Simulation summary

With r2SCAN, we obtain for Bi2Pd3S2 (space group #12) a V/N of 21.3 Å³ per atom. When CaF2 (Fm-3m) is measured, the volume is 13.58 Å³/atom (diffraction). With r2SCAN, we obtain for CaF2 (space group #136) a V/N of 15.8 Å³ per atom. Calculations on Hf4GaSe8 (space group #166) with r²SCAN+rVV10 yield a V/N of 25.7 Å³ per atom. Calculations on Sr2Pt4Ge3Bi (space group P-4m2) with r2SCAN yield a V/N of 21.1 Å³ per atom. As measured, TbPo (Fm-3m) has a volume of 30.58 Å³/atom (diffraction). Calculations on TbPo (space group #225) with r²SCAN+rVV10 yield a V/N of 31.2 Å³ per atom. Calculations on TiNaCsBr6 (space group #149) with r²SCAN+rVV10 yield a V/N of 37.8 Å³ per atom. With r²SCAN+rVV10, we obtain for RhSrSi (space group #129) a V/N of 24.3 Å³ per atom. Calculations on Ga5Pd2Sc4 (space group #10) with r2SCAN yield a V/N of 18.1 Å³ per atom. With r2SCAN, we obtain for IrPTe (space group #31) a V/N of 19.3 Å³ per atom. Calculations on TiRbCl4 (space group #15) with r²SCAN+U+rVV10 yield a V/N of 29.7 Å³ per atom. Calculations on CuCrTi2 (space group #123) with r2SCAN yield a V/N of 14.5 Å³ per atom. Calculations on ScZrN (space group P3m1) with r2SCAN yield a V/N of 16.2 Å³ per atom. Calculations on Au6CuMn2 (space group #136) with r2SCAN yield a V/N of 16.3 Å³ per atom. With r2SCAN, we obtain for Al2Pd4La3 (space group #12) a V/N of 22.5 Å³ per atom. Calculations on Ir4Pr3Ge13 (space group #223) with r2SCAN yield a V/N of 18.9 Å³ per atom. Calculations on MgAg2Rb3Br9 (space group #164) with r²SCAN+rVV10 yield a V/N of 30.2 Å³ per atom.